According to HSE06+D3, In2Se3 (space group C2) has a mean atomic volume of 24.7 A^3/atom. In experiments on In2Se3 (R-3m), the volume is 27.85 Å³/atom (diffraction).